We ran DFT (r2SCAN) on the Lu-Sc-Al compound LuScAl2 (Fm-3m, cubic) and found that its magnetic moment per atom is 0.00 Bohr magnetons per atom.

We ran DFT (r2SCAN) on the Ca-Hg-Tl compound Ca2Hg3Tl3 (Im-3m, cubic) and found that its ΔEf is -0.34 eV/atom.

When BaLu2ZnO5 (barium lutetium zinc oxide) (Pnma, orthorhombic) (start: r²SCAN) is calculated with GW (G0W0@r2SCAN), the computed energy gap is 5.15 eV.

When Sc2CoAl4Si2 (scandium cobalt aluminum silicide) (I4/mmm, tetragonal) is calculated with DFT (r2SCAN), the ΔEf is -0.58 eV/atom.

When the Li-Ti-Pt-Ga compound LiTiPtGa (F-43m, cubic) is calculated with DFT (r2SCAN), the computed energy gap is 1.30 eV.

When HfVNiB6 (hafnium vanadium nickel boride) (Pmma, orthorhombic) is calculated with DFT (r2SCAN), the mass density is 7.75 g/cm^3, the ΔE vs. competing phases is 49 meV atom⁻¹, the energy of cohesion is 6.49 eV/atom and the N(EF) is 0.34 per eV per atom.

When Cs2NaBiCl6 (caesium sodium bismuth chloride) (P-3m1, trigonal) is calculated with r2SCAN+rVV10, the V/N is 31.1 A^3/atom. Measurements on Cs2NaBiCl6 (Fm-3m) find a volume of 31.87 Å³/atom (298 K, diffraction).

When the Lu-Co-Ga compound Lu2Co2Ga (Immm, orthorhombic) is calculated with DFT (r2SCAN), the V/N is 17.2 A^3/atom.

When the Ti-V compound TiV3 (P4/mmm, tetragonal) is calculated with DFT-PBE, the ΔEf is 0.08 eV/atom.

We ran HSEsol on NaGaSiS4 (I-4) and found that its ΔEf is -0.95 eV/atom.

We ran PBE+U on Cs3MnO2(SeO3) (P-1, triclinic) and found that its magnetic moment per atom is 0.00 Bohr magnetons per atom.

We ran hybrid DFT (HSE06) on Rb2Al2H3 (rubidium aluminum hydride) (Pmma, orthorhombic) and found that its computed energy gap is 0.00 eV.

When the Rh-Be-Al compound Rh4BeAl3 (I4/mmm, tetragonal) is calculated with DFT (r2SCAN), the magnetic moment per atom is 0.00 Bohr magnetons per atom.

We ran r2SCAN+U+rVV10 on Co2TeO6 (C2/m, monoclinic) and found that its computed direct band gap is 1.52 eV.

When Cs2UTiSe6 (cesium uranium titanium selenide) (P-3m1, trigonal) is calculated with DFT (r2SCAN) (remark: the magnetic order is undecided), the largest site-resolved magnetic moment is 0.18 Bohr magnetons, the magnetization is 0.00 T, the absolute DOS spin polarization at EF is 65 % and the magnetic energy difference ΔE = E_other − EFM (lowest-energy other order) is 1 meV per magnetic atom.

We ran DD-RSH-CAM on anhydrite (CaSO4) (Cmcm) and found that its computed energy gap is 10.83 eV.

When Mn2Mo3O8 (P3m1) is calculated with hybrid DFT (HSE06), the computed direct band gap is 2.64 eV.

We ran DFT (r2SCAN) on TlAgF2 (P4/mmm) and found that its computed energy gap is 1.59 eV.

When Cs3Sn2O3Br (P-3m1, trigonal) is calculated with hybrid DFT (HSE06), the computed energy gap is 2.89 eV.

When TlMnTe2 (thallium manganese telluride) (P63/mmc, hexagonal) is calculated with DFT (r2SCAN), the magnetic moment per atom is 1.01 Bohr magnetons per atom.

When the Eu-Bi compound EuBi2 (Cmcm, orthorhombic) is calculated with DFT (r2SCAN), the mass density is 9.86 g/cm^3, the ΔE vs. competing phases is -37 meV atom⁻¹, the energy of cohesion is 2.98 eV/atom and the N(EF) is 0.45 per eV per atom.

When CsScCl3 (cesium scandium chloride) (P63/mmc, hexagonal) is calculated with HSEsol, the mass density is 3.36 g/cm^3.

We ran DFT (r2SCAN) on KTcO(PO4) (C2/c) and found that its ΔEf is -2.08 eV/atom.

When Ag2ScInS4 (P3m1) is calculated with r2SCAN+rVV10, the ΔEf is -0.99 eV/atom.